Calculated properties

Within PET-OMat-S (machine-learned potential), TiTaAlC in P-3m1 is found to have a volume of 14.3 Å^3/atom.
Within PBE, ordered Sn<sub>0.625</sub>Ge<sub>0.125</sub>Si<sub>0.25</sub> in Cm is found to have a volume of 30.5 Å^3/atom.
ordered Ge<sub>0.875</sub>Sn<sub>0.125</sub> in P3m1 (+1% biaxial strain in the (0001) plane) was studied in r²SCAN+rVV10, where its volume equals 24.5 Å^3/atom.
Within PBEsol, InGa<sub>2</sub>N<sub>3</sub> in P6<sub>3</sub>mc (+1% uniaxial strain along [11-20]) is found to have a volume of 12.7 Å^3/atom.
CdSb in Pbca (+1.5% biaxial strain in the (001) plane) was studied in PBE, where its volume equals 30.8 Å^3/atom. In experiments on unstrained CdSb (Pbca), the volume is 28.46 Å³/atom (diffraction).
Within PBEsol, Li<sub>2</sub>ZrMoO<sub>4</sub> in P-6m2 (+3% biaxial strain in the (0001) plane) is found to have a volume of 10.2 Å^3/atom.
WVS₃Se in No. 156 was studied in PBE+D3(BJ), where its volume equals 17.5 Å^3/atom.
Within PBEsol, Fe<sub>6</sub>GaSn in P-6m2 is found to have a volume of 12.4 Å^3/atom.